Experiment gives BP (F-43m) at ambient pressure a volume of 11.68 Å³/atom (diffraction). With PBE+D3, we obtain for zinc-blende BP (space group F-43m) (at 5 GPa) an atomic volume of 11.5 Å^3/atom.
Measurements on unstrained MgO (Fm-3m) find a volume of 9.34 Å³/atom (diffraction). Calculations on MgO (magnesium oxide) (biaxial ε∥ = -2.4%, (001) plane) with PBEsol yield an atomic volume of 9.1 Å^3/atom.
In the lab, SrF2 (Fm-3m) at ambient pressure shows a volume of 15.54 Å³/atom (diffraction). Calculations on cubic strontium fluoride (space group #225) (6 GPa) with PET-OMAD-S (machine-learned potential) yield an atomic volume of 14.8 Å^3/atom.
Calculations on PbSiGe2 (space group #115) with LDA yield an atomic volume of 25.2 Å^3/atom.
Experimentally, Ag (Fm-3m) at ambient pressure has a volume of 16.87 Å³/atom (diffraction). Calculations on Ag (space group Fm-3m) (at 3 GPa) with PBE yield an atomic volume of 17.4 Å^3/atom.
In the lab, Ba (Im-3m) shows a volume of 63.44 Å³/atom (300 K, diffraction). With PET-OMAD-S (machine-learned potential), we obtain for barium-I an atomic volume of 58.1 Å^3/atom.
Experimentally, CsBrF6 (R-3) has a volume of 17.48 Å³/atom (diffraction). With PBEsol, we obtain for CsBrF6 (cesium hexafluorobromate) (space group #148) an atomic volume of 18.1 Å^3/atom.
As measured, SrMg2Sb2 (P-3m1) has a volume of 29.96 Å³/atom (diffraction). With PBEsol, we obtain for SrMg2Sb2 (space group #164) an atomic volume of 29.7 Å^3/atom.
As measured, unstrained YIn3 (Pm-3m) has a volume of 24.33 Å³/atom (diffraction). Calculations on AuCu3-type YIn3 (biaxial ε∥ = -3%, (001) plane) with PBE yield an atomic volume of 24.0 Å^3/atom.
With GFN1-xTB (tight binding), we obtain for zinc-blende beryllium selenide an atomic volume of 17.0 Å^3/atom.
In experiments on unstrained TiC (Fm-3m), the volume is 10.13 Å³/atom (diffraction). Calculations on rock-salt titanium carbide (space group #225) (-1% uniaxial deformation along [111]) with r2SCAN yield an atomic volume of 10.1 Å^3/atom.
Calculations on hexagonal zinc metatitanate with PBE yield an atomic volume of 10.7 Å^3/atom.
With vdW-DF-cx, we obtain for HfNiSi (space group F-43m) an atomic volume of 15.9 Å^3/atom.
With r2SCAN, we obtain for NbMoGe4 (space group #123) an atomic volume of 15.6 Å^3/atom.
Calculations on TiHfCO (space group #123) with LDA yield an atomic volume of 10.5 Å^3/atom.
When unstrained CeO2 (Fm-3m) is measured, the volume is 13.18 Å³/atom (298 K, diffraction). With r2SCAN, we obtain for ceria (CeO2) (space group #225) (biaxial ε∥ = -1.5%, (001) plane) an atomic volume of 13.1 Å^3/atom.